DFT results

* In₂S₃, atomically thin sheet: r²SCAN+D4 electron affinity 4.74 eV
* wolframite-type ScNbO₄, Er dopant on a Nb site, 1-in-4 replacement: GGA-PBEsol net spin magnetic moment per cell 5 μ_B, maximum spin magnetic moment on a single atom 3.126 μ_B
* ordered GeSe₀.₇₅Te₀.₂₅ in P2₁/m, #11: r²SCAN+rVV10 (remark: doubtful: two programs disagree under rev-vdW-DF2) lattice parameter a 9.128 Å, lattice parameter b 3.891 Å
* Pd₁₂Au₃Sb in P4/mmm, #123, neutral Sb-on-Pd antisite defect (site 3 of 5), 32-atom supercell, elemental reference states: PET-OMat-S (machine-learned potential) defect formation energy -1.03 eV
* ordered Hg₀.₆Zn₀.₄Se₀.₂Te₀.₈ in Imm2, #44: HISS theoretical bandgap 0.86 eV
* ordered In₀.₅Ga₁.₅NAs in Pm, #6, Sn dopant on an As site (next to 3 Ga and 1 In), 1-in-8 replacement: SevenNet-l3i5 (machine-learned potential) substitution energy 1.34 eV
* hexagonal MnCoGe, Si dopant on a Ge site, 1-in-12 replacement: HSE N(E) within ~0.4 eV of E_F 0.274 states/eV per atom, electron spin polarization in an energy window around E_F -21.85 %, net spin magnetic moment per cell 55.62 μ_B, maximum spin magnetic moment on a single atom 3.906 μ_B
* Ga₂Se₃ in C2/m, #12, atomically thin sheet, layer number N = 1: LDA electron affinity 4.31 eV
* ordered LiIn₀.₅Ga₀.₅S₂ in I-4, #82: GGA-PBEsol volume 21.0 Å³/atom
* Si2Te, Cl substituting for Te in a sheet, 1 in 8: r²SCAN theoretical energy gap between occupied and unoccupied states 0.000 eV
* Hf4S5Se2Te in Cm, neutral Hf vacancy (next to 3 S, 1 Se and 2 Te), 24-atom cell, from the pure elements: r²SCAN+rVV10 (remark: doubtful: the cell, or its vacuum, may be too small for this result) defect formation energy 5.43 eV
* GdBi₂O₄Cl in P4/mmm, #123, S dopant on an O site, 1-in-16 replacement: GGA-PBEsol theoretical largest E_g near the Fermi energy 0.316 eV, theoretical energy gap between occupied and unoccupied states 0.316 eV; vs lab value: undoped GdBi2O4Cl (P4/mmm): band gap = 2.34 eV (powder, diffuse reflectance)
* MnRu₂As in Fm-3m, #225, neutral interstitial H atom, calculated in a cell of 32 atoms: PBEsol+DMFT maximum dynamically screened moment of a d shell in the paramagnetic state 3.636 μ_B, highest instantaneous on-site magnetic moment of the d electrons 3.781 μ_B
* LaNiO₆I(11-20) surface in P312, #149, t_film = 7.8 Å: SOGGA magnetization M 0.07 Bohr magnetons per atom
* Ba₃Ga₂Ge₂ in Immm, #71, Pb dopant on a Ga site, 1-in-10 replacement: r²SCAN+rVV10 (remark: doubtful: it includes the strain energy of another functional's geometry) substitution energy 0.28 eV
* Sb₈Se₃ in C2/m, #12, Br dopant on a Se site (3-fold site), 1-in-9 replacement: r²SCAN+rVV10 (remark: doubtful: it includes the strain energy of another functional's geometry) substitution energy -0.06 eV
* perovskite CdSnO₃, Bi dopant on a Sn site, 25% Bi-doped: PBEsol+D3(BJ) theoretical largest E_g near the Fermi energy 0.803 eV, theoretical energy gap between occupied and unoccupied states 0.000 eV; vs lab value: undoped CdSnO3 (Pnma): band gap = 3.0 eV (powder)
* α-FeSi₂, Os dopant on a Fe site, 1-in-8 replacement: r²SCAN+rVV10 substitution energy 0.34 eV
* TiMoSeTe₃ in P3m1, #156: LAK N(E) within ~0.4 eV of E_F 0.326 states/eV per atom
* VW₃(110) surface in Fm-3m, #225, t_film = 6.6 Å: LDA (remark: doubtful) N(E) within ~0.2 eV of E_F 1.032 states/eV per atom
* Th₂Pd₂In in P4/mbm, #127: BEEF-vdW N(E) within ~0.2 eV of E_F 0.788 states/eV per atom
* Ge5Si in P31m, As substituting for Si, 8.33% As: HSE theoretical largest E_g near the Fermi energy 0.364 eV, theoretical energy gap between occupied and unoccupied states 0.000 eV
* SrMgIrO6 in P312: MACE-MPA-0 (machine-learned potential) B_0 77 GPa
* chalcopyrite AgInS2 in I-42d, P substituting for In, 1 in 8: PET-OMAD-S (machine-learned potential) substitution energy 2.33 eV